DFT results

| compound | space group | system | functional | remark | result | experimental value |
|---|---|---|---|---|---|---|
| cubic Au3In | Pm-3m, no. 221 | - | r²SCAN-L | - | volume 19.0 Å³ per atom | Au3In (Pmmn): volume = 17.98 Å³/atom (diffraction) |
| orthorhombic TaRuRhCu | Pmmm, no. 47 | - | r2SCAN meta-GGA | - | electron-phonon coupling constant λ 0.415; electrons' mean free path at 300 K 4.368 nm | - |
| monoclinic Sb4Se4TeS | P2/m, no. 10 | -1.5% biaxial strain in the (001) plane | MACE-MPA-0+D3(BJ) (machine-learned potential) | without LO-TO splitting | highest zone-center phonon frequency 213 cm⁻¹ | - |
| orthorhombic Sc2S2Se | Immm, no. 71 | - | HSE06 hybrid DFT | - | theoretical smallest direct gap 2.596 eV | - |
| trigonal LuMn2O6 | P-31m, no. 162 | - | r2SCAN meta-GGA | - | formation energy -2.41 eV per atom | - |
| CaPd2 | Imma | - | SG4 | - | density of states within about 0.2 eV of the Fermi level 0.569 states/eV per atom | - |
| tetragonal ZrAlSe | P4/nmm, no. 129 | - | HISS | - | theoretical band gap 0.00 eV | - |
| tetragonal Ba2HfS2Se2 | I4/mmm, no. 139 | - | r2SCAN meta-GGA | doubtful | hole mass (harmonic mean over directions) 0.844 m_e | - |
| In2AlGaS6 | P1 | - | HSE06 hybrid DFT | - | theoretical smallest direct gap 2.768 eV | - |
| orthorhombic In3P2As | Imm2, no. 44 | - | r²SCAN+SOC | doubtful: it includes the strain energy of another functional's geometry | formation energy -0.38 eV per atom | - |
| SrMnAs | P4/nmm | - | r²SCAN+D3(BJ) | not the ground state; doubtful: it relaxed to a cell whose proportions differ from the given one's by over 8%; without LO-TO splitting | highest zone-center phonon frequency 216 cm⁻¹ | - |
| tetragonal TiCuGe | P4/nmm, no. 129 | on the lattice of ZrCuGe | r2SCAN meta-GGA | - | mean distance to the nearest neighbour 2.597 Å; mean distance from the Ti site to its 9 nearest neighbours 2.868 Å | - |
| MgMnNi4Au2N2 | I4/mmm | -2% biaxial strain in the (100) plane | r2SCAN meta-GGA | not the ground state | density of states within about 0.2 eV of the Fermi level 0.425 states/eV per atom; spin polarisation near the Fermi level -1.95 %; largest spin moment on one atom 3.158 μB; energy relative to the unstrained cell 8.499 meV/atom; mean in-plane stress, positive in tension -6.084 GPa | - |
| tetragonal RaAuSeF | P4/nmm, no. 129 | - | DFT-LDA | - | lowest optical phonon at the zone centre (negative if imaginary) -52.00 cm⁻¹ | - |
| La2O3 | P-3m1 | at 8 GPa | QSGW | - | theoretical band gap 6.31 eV | La2O3 (P-3m1) at ambient pressure: band gap = 6.0 eV |
| orthorhombic Pb5Se3Te2 | Immm, no. 71 | at 1 GPa | GFN1-xTB (tight binding) | - | lowest optical phonon at the zone centre (negative if imaginary) -70.25 cm⁻¹ | - |
| VMoO2 | R-3m | - | SevenNet-l3i5 (machine-learned potential) | without LO-TO splitting | highest zone-center phonon frequency 1041 cm⁻¹ | - |
| orthorhombic Sc6Ni2PdZn3 | Cmmm, no. 65 | - | vdW-DF-cx | doubtful: it includes the strain energy of another functional's geometry | energy of mixing from Sc2NiZn and Sc2PdZn in the P4/mmm structure 5.713 meV/atom | - |
| orthorhombic SrN6 | Fddd, no. 70 | - | HSE06 hybrid DFT | - | theoretical band gap 5.00 eV | - |
| Mg2HgZn3Se6 | P3m1 | - | PET-OMat-S (machine-learned potential) | - | formation energy -0.78 eV per atom | - |
| BaZn | P4/mmm | - | HSE06 hybrid DFT | - | theoretical band gap 0.00 eV | - |
| orthorhombic LaMn2Ge2 | Fmmm, no. 69 | - | HSEsol | - | net magnetic moment 1.65 μB per atom | LaMn2Ge2 (I4/mmm): saturation moment per atom = 0.624 μB (single crystal, 10 K, SQUID magnetometry) |
| CoCuIn3 | P3m1 | +2% biaxial strain in the (11-20) plane | r2SCAN meta-GGA | - | strain normal to the (11-20) plane -1.680 % | - |
| YRhPdIn | F-43m | - | BEEF-vdW | - | lowest optical phonon at the zone centre (negative if imaginary) 95.65 cm⁻¹ | - |
| monoclinic calcium metatantalate | C2/m, no. 12 | - | PET-MAD-S 1.6 (machine-learned potential) | - | bulk modulus 103 GPa | - |
| orthorhombic Ca3Ag2Cu | Cmmm, no. 65 | - | PET-MAD-S 1.6 (machine-learned potential) | - | bulk modulus 44 GPa | - |
| SiO2 | P6322 | +2.4% uniaxial strain along [0001], other dimensions held | PET-OMAD-S (machine-learned potential) | without LO-TO splitting | highest zone-center phonon frequency 1185 cm⁻¹ | unstrained SiO2 (rutile (stishovite), P42/mnm): highest zone-centre phonon = 967 cm⁻¹ (Raman scattering) |
| monoclinic Sr2Ni2In5Sn | C2, no. 5 | - | HSEsol | - | density of states within about 0.4 eV of the Fermi level 0.385 states/eV per atom | - |
| ZnSiN2 | I-42d | at 4.5 GPa | PET-MAD-S 1.6+D3(BJ) (machine-learned potential) | - | mean lattice thermal conductivity at 300 K 61.62 W/(m K); lattice thermal conductivity across the c axis at 300 K 60.77 W/(m K); lattice thermal conductivity along the c axis at 300 K 63.33 W/(m K); mean lattice thermal conductivity at 300 K with a single isotope of each element 66.24 W/(m K) | - |
| fluorite-type PtAl2 | Fm-3m | -3.6% uniaxial strain along [001] | HSE12s | - | density of states within about 0.2 eV of the Fermi level 0.337 states/eV per atom; mean Fermi velocity 11.49 10⁵ m/s; energy relative to the unstrained cell 10.76 meV/atom; uniaxial stress, positive in tension -5.048 GPa | - |
| ferruccite (sodium fluoroborate) | - | at 3 GPa | DFT (PBEsol) | without LO-TO splitting | highest zone-center phonon frequency 1104 cm⁻¹ | - |
| trigonal MoAlGe | P3212, no. 153 | - | DFT (PBEsol) | - | formation energy -0.32 eV per atom | - |